First-principles data

SevenNet-l3i5 (machine-learned potential) predicts that tetragonal Cu3TiZr2 in P4/mmm (remark: without LO-TO splitting) has a highest-frequency Γ mode without LO–TO splitting of 236 cm-1.
PET-OMat-S (machine-learned potential) gives cubic V4Co3MgO12 in Im-3 (remark: without LO-TO splitting) a highest-frequency Γ mode without LO–TO splitting of 727 cm-1.
PET-MAD-S 1.6 (machine-learned potential) gives S in P3221 (remark: without LO-TO splitting) a highest-frequency Γ mode without LO–TO splitting of 467 cm-1. Experiment gives S (orthorhombic (rhombic), Fddd) a highest zone-centre phonon of 473 cm⁻¹ (polycrystal, 300 K, Raman-active Ag internal mode, Raman scattering).
SevenNet-l3i5 (machine-learned potential) predicts that rhombohedral Zr4C2SO in R-3m (remark: without LO-TO splitting) has a highest-frequency Γ mode without LO–TO splitting of 548 cm-1.
vdW-DF-C09 gives tetragonal SiH8 in I-4m2 (at 0.5 gigapascals) (remark: without LO-TO splitting) a highest-frequency Γ mode without LO–TO splitting of 4091 cm-1.
PBEsol gives monoclinic Sb3N5 in C2/c (remark: without LO-TO splitting) a highest-frequency Γ mode without LO–TO splitting of 1081 cm-1.
SevenNet-l3i5 (machine-learned potential) predicts that tetragonal Pd9CrTa2 in P4/mmm (remark: without LO-TO splitting) has a highest-frequency Γ mode without LO–TO splitting of 204 cm-1.
PBEsol predicts that trigonal Sn2Au2Co in P3m1 (remark: without LO-TO splitting) has a highest-frequency Γ mode without LO–TO splitting of 185 cm-1.
HSE06+D3 predicts that orthorhombic CTe2 (carbon ditelluride) in Pnma (remark: without LO-TO splitting) has a highest-frequency Γ mode without LO–TO splitting of 1138 cm-1.
PBEsol predicts that tetragonal MnGe4S5 in I4 (remark: not the ground state; without LO-TO splitting) has a highest-frequency Γ mode without LO–TO splitting of 228 cm-1.
r2SCAN+D3(BJ) predicts that COS in R3m (at 4.5 GPa) (remark: without LO-TO splitting) has a highest-frequency Γ mode without LO–TO splitting of 2048 cm-1. Measurements on COS (R3m) find a highest zone-centre phonon of 2004 cm⁻¹ (film, 65 K, infrared transmission at normal incidence).
PET-OMat-S (machine-learned potential) gives cubic Mn3MgTe4 in P-43m (remark: not the ground state; without LO-TO splitting) a highest-frequency Γ mode without LO–TO splitting of 235 cm-1.